DFT results

CuSbS2 in R3m was studied in MACE-MPA-0 (machine-learned potential), where its V/N equals 23.0 A^3/atom. Measurements on CuSbS2 (Pnma) find a volume of 20.69 Å³/atom (diffraction).
Within GGA-PBEsol, GeZrO4 in No. 123 is found to have a lowest q = 0 optical phonon frequency ν_opt (minus sign if imaginary) of -606.5 cm^-1.
TiAl3-type Pd3Ta was studied in MACE-MPA-0 (machine-learned potential), where its elastic modulus C44 equals 135.9 GPa, its VRH Poisson's ratio equals 0.317, its polycrystalline longitudinal elastic wave velocity vl equals 5.165 km/s, its vt (polycrystal) equals 2.671 km/s and its θD from elastic constants equals 356.8 K.
A sheet of NaSbSeTe (-1.2% uniaxial strain along a shortest lattice vector) was studied in GGA-PBEsol, where its electron band mass equals 0.10 m_0.
Within GGA-PBE, FeCoPtNi in No. 25 (+0.8% strain applied along the [010] axis) is found to have a N(E) within ~0.2 eV of EF of 0.992 states/eV per atom, a mean magnitude of the group velocity on the Fermi surface of 2.830 10⁵ m/s, a spin polarization near the Fermi level of -61.27 % and a maximum spin magnetic moment on a single atom of 2.756 Bohr magnetons.
VSeTe in P-3m1 was studied in r2SCAN+rVV10, where its magnetic moment per atom equals 0.31 μB per atom.
Within GGA-PBEsol, RhPtCo3Al10 in No. 6 (+1.5% (001) biaxial strain) is found to have a N(E) within ~0.4 eV of EF of 0.429 states/eV per atom, an E_strain of 5.068 meV per atom and a mean biaxial stress (tension positive) of 3.394 GPa.
Within PBE+D3(BJ), In2Ga2SSe3 in No. 156 is found to have a cell length a of 3.851 Å, a c lattice constant of 16.26 Å, a mass density of 5.073 g/cm3 and a mean distance to the closest neighbouring atom of 2.535 Å.
Within GW (G0W0@LDA), ordered Sn0.5Si0.5O2 in No. 65 is found to have a computed energy gap of 4.63 eV.
Within GGA-PBEsol, RuMo2Pd in P4/mmm is found to have a mass density of 11.06 g/cm3, a mean distance to the closest neighbouring atom of 2.589 Å, a cell length a of 3.299 Å, a c lattice constant of 5.509 Å and a ⟨dNN⟩ (Mo site, 14-fold coordination) of 2.886 Å.
Ti2CoCu in No. 123 was studied in GGA-PBE, where its V/N equals 13.9 A^3/atom.
Within PET-MAD-S 1.6 (machine-learned potential), ZrGeSi4N8 in No. 160 is found to have an elastic modulus C44 of 172.5 GPa.
AuCuPb4Sn4 in No. 5 was studied in MACE-MPA-0 (machine-learned potential), where its formation enthalpy equals 0.00 eV per atom.
Within r²SCAN, a nanosheet of ordered Hf0.4Zr0.6S2 (-2.4% equibiaxial in-plane strain) is found to have a lowest q = 0 optical phonon frequency ν_opt (minus sign if imaginary) of 25.33 cm^-1.
Within GGA-PBE, Mn3NiN in No. 123 (-0.5% strain applied along the [110] axis) is found to have a N(E) within ~0.2 eV of EF of 0.859 states/eV per atom, a spin polarization near the Fermi level of 55.11 % and a maximum spin magnetic moment on a single atom of 3.399 Bohr magnetons.
Within WC, CuScNF in P3m1 (remark: doubtful) is found to have a direction-averaged hole mass mh (harmonic mean) of 5.493 m_0.